Calculated properties

| Formula | Space group | Method | Result | observed |
|---|---|---|---|---|
| Zn2CoAsO6 | C2/c, no. 15 | r²SCAN+U | nearest neighbours (As–O) 1.77 Å; nearest neighbours (Co–O) 1.88 Å; nearest neighbours (Zn–O) 1.91 Å | - |
| Nb2V3P2 | C2/m, no. 12 | r2SCAN meta-GGA | states at the Fermi level 0.77 per eV per atom | - |
| Mg2WIr5B2 | P4/mbm, no. 127 | r2SCAN meta-GGA | interband ε2 (3 eV) 18; interband ε2 (5 eV) 12 | - |
| Mn2VGa | P4/mmm, no. 123 | r²SCAN + spin-orbit coupling | spin magnetisation 0.85 T | Mn2VGa (Fm-3m): saturation moment per atom = 0.45 μB (polycrystal, 5 K, SQUID VSM magnetisation) |
| Zr6VTe2 | P-62m, no. 189 | r2SCAN meta-GGA | states at the Fermi level per eV per atom of its element (Zr 4d) 0.52; states at the Fermi level per eV per atom of its element (V 3d) 0.46; states at the Fermi level per eV per atom of its element (Te 5s) 0.006; states at the Fermi level per eV per atom of its element (Te 5p) 0.036 | - |
| SrCe2ZnN4 | Cmcm, no. 63 | r2SCAN meta-GGA | distance to the next valence band 0.00 eV | - |
| Ho(SeO3)Cl | Pnma, no. 62 | r2SCAN meta-GGA | electrons per atom (filled shells, O 2p) 4.9; band centre from the valence band top (filled shells, O 2p) -2.41 eV | - |
| Fe9O10 | P-1, no. 2 | r²SCAN+U | shear modulus 65.0 GPa; Young's modulus 172 GPa; Poisson ratio 0.33; density 5.55 g/cm³; hydrostatic bulk modulus 164 GPa; universal anisotropy index 0.16 | - |
| Rb2Na4Co2O5 | P4_2/mnm, no. 136 | r²SCAN+U | mean Bader charge (Rb) 0.77 e; mean Bader charge (Na) 0.86 e; mean Bader charge (Co) 1.01 e; mean Bader charge (O) -1.40 e | - |
| Mg3Ni20P6 | Fm-3m, no. 225 | r2SCAN meta-GGA | states at the Fermi level per eV per atom of its element (Ni 3d) 0.18; states at the Fermi level per eV per atom of its element (P 3p) 0.068 | - |
| IrPdCuSn | F-43m, no. 216 | r2SCAN meta-GGA | volume 15 Å³/atom | - |
| Ti2TaW6 | C2/m, no. 12 | r2SCAN meta-GGA | interband ε2 (3 eV) 19; interband ε2 (5 eV) 21 | - |
| LaMnRuC2 | I-4m2 | r2SCAN meta-GGA | site moments (La) -0.09 μB; site moments (Mn) 2.44 μB; site moments (Ru) 0.04 μB; site moments (C) -0.09 μB | - |
| La2Ni16Cu | R3m, no. 160 | r2SCAN meta-GGA | states at the Fermi level 1.02 per eV per atom | - |
| MnCrS4 | P2/m, no. 10 | r²SCAN+rVV10 | states at the Fermi level 0.36 per eV per atom | - |
| YNiGa3 | I-4m2, no. 119 | r2SCAN meta-GGA | interband ε2 (3 eV) 16; interband ε2 (5 eV) 12 | - |